According to r²SCAN+rVV10, Hg2CdTe3 (Cmc21) has a bulk modulus of 43 GPa.
According to optB86b-vdW, ScSe4Te (C2/m, #12) has an energy of formation of -0.64 eV/atom.
According to HSE, the copper titanium molybdenum selenide Cu6TiMoSe8 (P-42m, #111) has a calculated band gap of 0.26 eV.
According to r²SCAN+rVV10, against HSE06's band edges, Fe on Ni's site in O1-NiO2 (P-3m1) has a defect's donor level, below the conduction-band bottom of 1.18 eV, a defect's acceptor level, above the valence-band top of 2.15 eV, a defect's deepest level, from the nearer band edge of 1.18 eV, a peak of the defect's emission of 1.23 eV and a defect's classical barrier to capture of 5.16 eV.
According to r²SCAN, the tantalum vanadium carbide Ta2V2C3 (C2/m, #12) has an elongation of the equilibrium shape of 1.03, a flatness of the equilibrium shape of 1.04, a share of the equilibrium shape on its main form of face of 65 %, a mean surface energy of the equilibrium shape of 2.18 J/m², a formation energy of a 5 nm particle of -0.463 eV per atom and a sphericity of the equilibrium shape of 0.84.
According to HSE, a neutral vacancy on the O sublattice in Ge3O9Tl2Zr (P6_3/m, #176) (O-rich) has a defect formation energy of 3.41 eV.
According to r²SCAN+rVV10, the scandium platinum antimonide Sc2Pt9Sb (P4/mmm, #123) has a net moment of 0.00 μB/atom.
As measured, PdCrO2 (R-3m) has an ordered moment of 2.2 μB (for Cr, at 2 K, by neutron diffraction, on a single crystal). At the r²SCAN level, PdCrO2 (R-3m) shows a largest atomic moment of 2.34 μB, a magnetisation of 0.00 T, a size of the spin polarisation at Fermi level of 0.00 % and a lead of parallel spins over the best other order of -38 meV per magnetic atom.
According to r²SCAN, GaRuO4 (I41md) has a bulk modulus of 228 GPa.
At the the study of doping limits (r²SCAN, against HSE06's band edges) level, the barium strontium oxide BaSrO2 (R-3m, #166) shows a n-type doping limit below the conduction-band bottom of -0.29 eV and a p-type doping limit above the valence-band top of 0.43 eV.
At the r²SCAN level, a (211)-oriented surface of Ti-Ta-Re compound TiTaRe2 (Fm-3m, #225) shows a work function of 4.10 eV.
According to HSE, the cesium dysprosium cadmium selenide CsDyCdSe3 (Cmcm, #63) has an energy of formation of -1.55 eV/atom.